Simulation summary

compound & space group & case & method & remark & result & measured \\
\hline
K2LiCoF6 & P-3m1 & - & r²SCAN+U & - & volume 13.3 Å³/atom & - \\
Cu2TiS4 & P-3m1 & - & r2SCAN & - & volume 17.6 Å³/atom & - \\
CuScO$_2$ & P2/c & - & HSE06 & - & calculated band gap 2.91 eV & CuScO2 (phase not stated): optical gap = 3.3 eV \\
CaNi$_4$As$_2$ & P4$_2$/mnm & - & r²SCAN+rVV10 & - & volume 13.8 Å³/atom & - \\
CuSiBO$_4$ & I-4 & - & r2SCAN & - & mean electron mass 0.51 m_e & - \\
SrCu$_2$Si & R-3m & - & r²SCAN, for the best-conducting or the mean polarisation & - & energy of the lowest plasmon for the best-conducting or the mean polarisation 2.67 eV & - \\
HfSnS$_3$ & Pnma & - & HSE06 & - & calculated least direct gap 1.90 eV; density 5.17 g/cm³ & density = 5.578 g/cm³ (orthorhombic, calculated from X-ray cell) \\
HgMoO$_4$ & P2/c & - & r²SCAN+D4 & - & volume 12.9 Å³/atom & HgMoO4 (C2/c): volume = 13.58 Å³/atom (diffraction) \\
TaWB3 & Cmcm & - & r2SCAN & - & density 13.73 g/cm³; energy above competing phases 30 meV/atom; cohesive energy 7.47 eV/atom; states at Fermi level 0.27 per eV per atom & - \\
RaBaZnN2 & P4/mmm & - & r²SCAN+rVV10 & - & net moment 0.00 μB/atom & - \\
low-temperature covellite (CuS) & - & - & PBE & - & net moment 0.00 μB/atom & - \\
CaPdSb & Pnma & - & r2SCAN & - & density 6.56 g/cm³; energy above competing phases -54 meV/atom; cohesive energy 3.92 eV/atom; states at Fermi level 0.46 per eV per atom & - \\
Ba$_2$CaI$_3$Br$_3$ & P-62m & - & HSE06 & - & calculated least direct gap 4.04 eV & - \\
BaRh2B2 & I4/mmm & element: Rh & r2SCAN & - & mean screening shift of Rh 3d5/2 0.50 eV & - \\
Zr4CoGe & I422 & - & r2SCAN & - & largest atomic moment 1.35 μB; magnetisation 0.00 T; size of the spin polarisation at Fermi level 0.0 %; lead of parallel spins over the best other order -58 meV per magnetic atom & - \\
Y$_2$Ni$_2$I & P-6m2 & - & r²SCAN+rVV10 & the magnetic order is undecided & net moment 0.05 μB/atom & - \\
LiBiI4 & P2/c & - & r²SCAN+rVV10 & - & density 5.37 g/cm³; energy above competing phases -10 meV/atom; cohesive energy 2.47 eV/atom & - \\
A15 Nb$_3$Pt & Pm-3n & wavelength: 633, thickness: 10 & r2SCAN & - & least plasma energy over polarisations 2.81 eV; reflectance at 633 nm 64 %; plasmonic quality −ε1/ε2 at 633 nm 0.13; lightness L* 85; redness a* -3; yellowness b* -1 & - \\
Na$_2$Ti$_4$O$_9$ & C2/m & - & r2SCAN & - & calculated least direct gap 3.41 eV & - \\
La$_2$O$_2$(CN$_2$) & P-3m1 & - & DD-r²SCANH with spin-orbit coupling & - & excess of the least direct gap over the band gap by DD-r2SCANH 0.00 eV & - \\
(HF)$_4$(ClF) & I4 & - & r²SCAN+D4 & - & energy of formation -1.35 eV/atom & - \\
SmOBr & R-3m & - & r²SCAN+rVV10 & 4f moments left out & net moment 0.00 μB/atom & - \\
ullmannite-type PdSbS & P2$_1$3 & - & isotropic Eliashberg theory in PBEsol & - & superconducting temperature by isotropic Eliashberg theory 0.5 K & - \\
CuHgTaTe4 & I-4 & - & r²SCAN+rVV10 & - & density 7.14 g/cm³; energy above competing phases 204 meV/atom; cohesive energy 3.40 eV/atom; states at Fermi level 0.17 per eV per atom & - \\